- MoVRbO₆ (Cc): r2SCAN ε_∞ 4.88, frequency of the lowest-lying optical mode 49 cm-1, maximum zone-center phonon frequency with LO-TO splitting 947 cm-1, highest principal index of refraction 2.29, largest principal Born effective charge of Mo 9.70 e
- Cd₃Tb₂Si₃O₁₂ (Ia3̄d): PBEsol ε_∞ 3.99, lowest zone-center optical phonon frequency -23 cm-1, maximum zone-center phonon frequency with LO-TO splitting 947 cm-1
- TlCs₃F₆ (P2₁/c): r2SCAN ε_∞ 2.28, lowest zone-center optical phonon frequency 27 cm-1, maximum zone-center phonon frequency with LO-TO splitting 445 cm-1
- Li3Al3(BO3)4 (I-43d): PBEsol ε_∞ 2.31, lowest zone-center optical phonon frequency 76 cm-1, maximum zone-center phonon frequency with LO-TO splitting 1389 cm-1, polar coupling factor 1/ε(∞) − 1/ε(0) 0.223
- Pb3S2I2 (R-3m): r2SCAN ε_∞ 8.90
- tetragonal scheelite BiVO4 (I41/a): r2SCAN ε_∞ 6.46, lowest zone-center optical phonon frequency 55 cm-1, maximum zone-center phonon frequency with LO-TO splitting 887 cm-1, average frequency of the IR-active modes 81 cm-1
- Bi4Re2O13 (P21): r2SCAN ε_∞ 4.34
- Li2SiO3 (Cmc21): r2SCAN ε_∞ 2.57
- YRbTe₂ (P6₃/mmc): r2SCAN ε_∞ 5.79
- SnB2O3F2 (P3): r2SCAN ε_∞ 3.32
- ZnSb₂ (P4₃2₁2): r2SCAN ε_∞ 23.81
- CaSrSi (Pnma): r2SCAN ε_∞ 12.18, lowest zone-center optical phonon frequency 73 cm-1, maximum zone-center phonon frequency with LO-TO splitting 277 cm-1
- TaTiLaO₆ (P312): r2SCAN ε_∞ 4.54, lowest zone-center optical phonon frequency -17 cm-1, maximum zone-center phonon frequency with LO-TO splitting 757 cm-1
- Na3BiS4 (I-43m): r2SCAN ε_∞ 5.47, frequency of the lowest-lying optical mode 46 cm-1, maximum zone-center phonon frequency with LO-TO splitting 346 cm-1, ν(Na) for oscillation in unison with its own images 123 cm-1
- BeNa₂SiO₄ (I4̄): r2SCAN ε_∞ 2.53, frequency of the lowest-lying optical mode 129 cm-1, maximum zone-center phonon frequency with LO-TO splitting 1048 cm-1, polar coupling factor 1/ε(∞) − 1/ε(0) 0.262
- RbLiCl2 (P4/nmm): r2SCAN ε_∞ 2.48
- β-tellurium dioxide (Pbca): r2SCAN ε_∞ 4.84 [experiment: TeO2 (alpha, tetragonal paratellurite, P41212): electronic permittivity 5.38 (single crystal, along c, 300 K, FT-IR reflectance)]
- WSc₂O₆ (Pnma): r2SCAN ε_∞ 4.92, lowest zone-center optical phonon frequency 85 cm-1, maximum zone-center phonon frequency with LO-TO splitting 863 cm-1, average frequency of the IR-active modes 266 cm-1
- In₅TlS₆ (P2₁/m): r2SCAN ε_∞ 7.62
- NiHfS2 (P3m1): r2SCAN ε_∞ 18.99, frequency of the lowest-lying optical mode 130 cm-1, maximum zone-center phonon frequency with LO-TO splitting 369 cm-1, highest principal index of refraction 4.56, mean Born dynamical charge on Ni -1.50 e
- vanadyl arsenate (P4/n): r2SCAN ε_∞ 4.45, frequency of the lowest-lying optical mode 119 cm-1, maximum zone-center phonon frequency with LO-TO splitting 1076 cm-1, highest principal index of refraction 2.20, largest principal Born effective charge of V 6.16 e
- PbRb₂F₄ (I4/mmm): r2SCAN ε_∞ 2.40
- sodium azide (I4/mcm): r2SCAN ε_∞ 2.61, frequency of the lowest-lying optical mode 81 cm-1, maximum zone-center phonon frequency with LO-TO splitting 2207 cm-1, ν(Na) for oscillation in unison with its own images 147 cm-1 [experiment: NaN3 (R-3m): electronic permittivity 2.2]
- disodium tellurite (Cc): r2SCAN ε_∞ 3.27, lowest zone-center optical phonon frequency 68 cm-1, maximum zone-center phonon frequency with LO-TO splitting 745 cm-1, average frequency of the IR-active modes 131 cm-1